Q: What does HSE give for a two-dimensional (2D) nanosheet of WMoO6 (+1.5% uniaxial strain along the shortest lattice vector, other dimensions fixed)?
A: The calculated smallest direct gap is 3.444 eV.

Task: estimate the r²SCAN result for trigonal GeSi2C2Sn in P3m1, trigonal (+1.6% strain along the [11-20] axis, no transverse cell relaxation).
Answer: density of electronic states g(E) within roughly 0.4 eV on either side of the Fermi level 0.089 states/eV per atom, elastic strain energy 2.470 meV per atom and uniaxial stress (tension positive) 3.208 GPa

Measurements on unstrained GeTe (Fm-3m) find a volume of 26.81 Å³/atom (diffraction).
Q: What does GGA-PBE give for rhombohedral germanium telluride (under biaxial strain of +0.75% in the (0001) plane)?
A: The atomic volume is 28.4 Å^3/atom.

As measured, ZnS (F-43m) has a band gap of 3.54 eV (β, 300 K).
Q: What does r²SCAN give for zinc-blende ZnS?
A: The calculated energy gap is 2.72 eV.

Q: What does GGA-PBEsol give for SnSiO4 in Cmmm (-4.5% biaxial strain in the (100) plane, other dimensions held) (remark: without LO-TO splitting)?
A: The ω_max(Γ) is 959 cm⁻¹.

Task: estimate the GGA-PBE result for monoclinic CaMnO2 in C2/m, monoclinic (under biaxial strain of -2.4% in the (001) plane).
Answer: atomic volume 12.1 Å^3/atom

Task: estimate the PW91 result for cubic InPt in Pm-3m, cubic.
Answer: atomic volume 18.2 Å^3/atom

Q: What does GGA-PBE give for bilayer Ruddlesden-Popper Sr3Mo2O7 (under biaxial strain of -2% in the (001) plane) (remark: doubtful)?
A: The elastic strain energy is 11.47 meV per atom.

Q: What does GGA-PBE give for orthorhombic HfTi3Si4 in Pmmm, orthorhombic (+1% biaxial strain in (001), no Poisson relaxation)?
A: The density of electronic states g(E) within roughly 0.2 eV on either side of the Fermi level is 0.588 states/eV per atom, the elastic strain energy is 2.271 meV per atom and the mean biaxial stress (tension positive) is 2.558 GPa.

Q: What does GGA-PBE give for KLaZr2O6 in I-42m (+0.8% biaxial strain in the (001) plane)?
A: The unit cell dimension a is 5.826 Å, the lattice parameter c is 8.414 Å, the ρ_calc is 5.308 g/cm3, the mean distance to the closest neighbouring atom is 2.218 Å, the minimum first-shell coordination distance d_min of Zr is 2.103 Å and the longest Zr bond length in the first coordination shell is 2.127 Å.

Task: estimate the PET-OMat-S (machine-learned potential) result for Cs2NiO2 in I4/mmm.
Answer: atomic volume 27.2 Å^3/atom

Task: estimate the SevenNet-0 (machine-learned potential) result for HfZrTaN3 in P3m1.
Answer: elastic modulus C44 115.9 GPa, Poisson's ratio (Voigt–Reuss–Hill average) 0.381, vL (polycrystal) 5.876 km/s, transverse sound velocity vt of the polycrystalline aggregate 2.573 km/s and Debye temperature derived from elastic moduli 382.3 K